revTPSS predicts that SrMn2Al9 [P6/mmm] has a net magnetic moment μ of 0.26 μB per atom.
In experiments on TiCo2Al (Fm-3m), the saturation moment per atom is 0.1875 μB (5 K, SQUID magnetometry). DFT (LDA) predicts that Heusler TiCo2Al has a net magnetic moment μ of 0.17 μB per atom.
hybrid DFT (HSE06) gives FeCoSi [Pnma] (under 10 GPa) (remark: doubtful: the cells may be in different spin or electronic states, so their differences needn't come from the stated change) a net magnetic moment μ of 1.10 μB per atom.
DFT-PBEsol gives CoCu3 [Pm-3m] (spins parallel) a net magnetic moment μ of 0.29 μB per atom.
DFT (r2SCAN) predicts that MgMn2Hg2Te5 [Imm2] (constrained to the MgCd2Hg2Te5 lattice) has a net magnetic moment μ of 1.00 μB per atom.
AM05 predicts that CoAuAgIn [I-4m2] has a net magnetic moment μ of 0.00 μB per atom.
DFT-PBEsol gives Co3Ni [P-6m2] (under 4 GPa) a net magnetic moment μ of 1.35 μB per atom.
WC predicts that CoNi5 [C2/m] (+2% biaxial strain parallel to (001)) has a net magnetic moment μ of 0.80 μB per atom.
mTASK predicts that Fe3Sn2Ge [P6/mmm] (spins parallel) has a net magnetic moment μ of 1.24 μB per atom.
AM05+SOC gives Pt2Fe5Pd3 [P2/m] a net magnetic moment μ of 1.60 μB per atom.
BEEF-vdW gives GdNi2Ge2 [I4/mmm] a net magnetic moment μ of 1.42 μB per atom.
HSEsol gives IrNi5 [P-62m] (under 16 GPa) (remark: doubtful: the cell isn't fully relaxed) a net magnetic moment μ of 0.76 μB per atom.
DFT (LDA) gives Fe3Cu [P6_3/mmc] a net magnetic moment μ of 1.10 μB per atom.
MS1 gives ReCo3 [P6_3/mmc] a net magnetic moment μ of 0.70 μB per atom.
hybrid DFT (HSE06) gives Co2Pt3Ni2 [I4mm] (uniaxial strain ∥ [110]: +2.4%, transverse dimensions constant) (remark: doubtful: the cell isn't fully relaxed) a net magnetic moment μ of 1.04 μB per atom.
LDA+U predicts that AgMnO2 [P-1] has a net magnetic moment μ of 0.00 μB per atom.